Within DFT-r2SCAN, the lanthanum copper germanide La3CuGe2 (space group Pnma, No. 62) is found to have an incompressibility of 60 GPa.

RbNa2TbCl6 (space group R3) was studied in DFT-PBEsol, where its V/N equals 28.2 Å³/atom.

K3Na3NO2Br5 (space group Cm, No. 8) was studied in DFT-r2SCAN, where its density equals 2.81 g/cm^3, its energy above the lowest-energy combination of other phases equals 45 meV per atom and its cohesive energy equals 3.23 eV per atom.

Within r²SCAN+rVV10, the potassium copper gallium phosphide K2CuGaP2 (space group Ibam, No. 72) is found to have a calculated Kane energy parameter of the lowest vertical band-to-band transition of 0.00 eV.

Within r²SCAN with independent particles and HSE06's gap, the bismuth cadmium oxide BiCdO3 (space group R3, No. 146) (gap: HSE06, wavelength: 589, thickness: 500) is found to have a high-frequency dielectric constant ε∞ in the independent-particle approximation of 6.61.

the calcium aluminum arsenide Ca3Al2As4 (space group C2/c, No. 15) was studied in DFT-r2SCAN, where its density equals 3.61 g/cm^3, its energy above the lowest-energy combination of other phases equals -23 meV per atom and its cohesive energy equals 3.92 eV per atom. As measured, Ca3Al2As4 (C2/c) has a density of 3.71 g/cm³ (X-ray density, X-ray diffraction).

Within r²SCAN+rVV10 with independent particles and r²SCAN+rVV10's gap, the zinc tin telluride ZnSnTe5 (space group I-4, No. 82) (gap: own, wavelength: 589, thickness: 500) is found to have a high-frequency dielectric constant ε∞ in the independent-particle approximation of 15.44.

Within r²SCAN+rVV10, the niobium rhenium oxide NbReO6 (space group C2, No. 5) is found to have a density of 4.34 g/cm^3 and a cohesive energy of 6.10 eV per atom.

Within DFT-r2SCAN, the barium hafnium titanium oxide Ba8Hf7TiO24 (space group Amm2, No. 38) is found to have a V/N of 14.4 Å³/atom.

Within r²SCAN+rVV10, RbGeBr3 (rubidium germanium tribromide) (space group Pmc21, No. 26) is found to have a formation enthalpy of -1.17 eV per atom.

Within DFT-HSE06, cubic perovskite potassium calcium trichloride is found to have a net spin moment of 0.00 Bohr magnetons per atom.

M-type lutetium orthotantalate was studied in DFT-r2SCAN, where its V/N equals 11.8 Å³/atom. When LuTaO4 (P2/c) is measured, the volume is 11.92 Å³/atom (diffraction).

Within DFT-r2SCAN, PbGeS3 (space group Cc, No. 9) is found to have a high-frequency dielectric constant of 6.21.

Within DFT-HSE06, NaBiP2Se6 (space group P21) is found to have a calculated direct gap Eg^dir of 2.50 eV.

Within r²SCAN+rVV10, β-bismuth(I) iodide (space group C2/m, No. 12) is found to have a maximum eigenvalue of the hole effective-mass tensor of 10.5 mₑ, a vertical energy spacing from the valence band edge to the next band below of 0.50 eV, a minimum CB to CB+1 separation ΔE_min around the CBM of 0.33 eV, a minimum energy spacing between the highest and second-highest valence bands near the band edge of 0.31 eV and a max(⟨me*⟩, ⟨mh*⟩) of 0.78 mₑ.

Within r²SCAN+rVV10, PbTiO3 (lead titanium oxide) (space group R-3c, No. 167) (remark: without LO-TO splitting) is found to have a highest optical phonon frequency at Γ of 810 1/cm. In experiments on PbTiO3 (tetragonal perovskite, P4mm), the highest zone-centre phonon is 626.8 cm⁻¹ (ceramic, 300 K, unpolarised Raman).